First-principles data

| Formula | Space group | Case | Functional | Volume per atom [Å³ per atom] | lab value |
|---|---|---|---|---|---|
| RhZr | Pm-3m | - | HSE12s | 17 | volume 17.24 Å³/atom (diffraction) |
| Mo4Ir3Pt | Cmm2 | - | optPBE-vdW | 15 | - |
| Y₅RuAl₄ | P4/mmm | - | r²SCAN | 23 | - |
| SrNiF₆ | R3̄m | 8 GPa | PET-OMAD-S (machine-learned potential) | 11 | SrNiF6 (R-3m) at ambient pressure: volume 12.02 Å³/atom (diffraction) |
| GaScO₃ | R3c | - | r²SCAN | 11 | - |
| Ba₂Ir₂RhAuB₄ | C222 | - | vdW-DF3-opt2 | 18 | - |
| IrPt₂Zn | P4/mmm | - | PET-MAD-S 1.6 (machine-learned potential) | 15 | - |
| FrICl2 | R-3m | - | r²SCAN | 38 | - |
| PdInSn | P42/mmc | - | r²SCAN | 22 | - |
| V₅MoNi₂ | P4̄m2 | - | r²SCAN | 13 | - |
| MgCd₂HgTe₄ | Pm | 4 GPa | HSE06 | 32 | - |
| lutetium titanate | C2/m | - | optB88-vdW | 14 | - |
| Ga₆N₂P₃As | P3m1 | under biaxial strain of +3% in the (0001) plane | MACE-MPA-0 (machine-learned potential) | 19 | - |
| MgSe2 | Pnnm | - | WC | 23 | - |
| Ti₂TaAl | Fm3̄m | - | PBEsol | 16 | - |
| Mg₂YCo₂ | I4/mmm | - | PET-OMat-S (machine-learned potential) | 18 | - |
| Ba₂Te₂SeS | P1 | under biaxial strain of -1.2% in the (001) plane | MS0 | 37 | - |
| BeGeSb₂ | I4̄2d | - | PBEsol | 25 | - |
| Nb₂RuAl₃ | R3̄m | - | N12 | 15 | - |
| YSeCl | F-43m | - | PBEsol | 25 | - |
| GeSi3 | Cmme | - | r²SCAN | 22 | - |
| SiGe | Imm2 | - | Tersoff (force field) | 23 | - |
| Rb₂PtTe₂ | Immm | - | WC | 34 | - |
| In₂Ga₂SbAs₃ | C2 | - | HSE06 | 27 | - |
| XeF2 | I4/mmm | - | HSE06+D3 | 23 | - |
| GaB₂P₂Sb | P3m1 | - | PBEsol | 16 | - |
| SbOF | Pna21 | - | rVV10 | 17 | SbOF (Pnma): volume 16.62 Å³/atom (diffraction) |
| Cs₃Au₂Cl | Immm | - | MACE-MPA-0+D3(BJ) (machine-learned potential) | 44 | - |
| Ag₂Al | P2₁/m | - | LDA | 16 | - |
| ZnGeS₂ | R3m | - | r2SCAN+rVV10 | 21 | - |
| Mg₂Hg₄Se₃S₃ | P1 | - | SOGGA | 26 | - |
| Ta₅Cr | C2/m | uniaxial strain ∥ [001]: -2% | r²SCAN | 17 | - |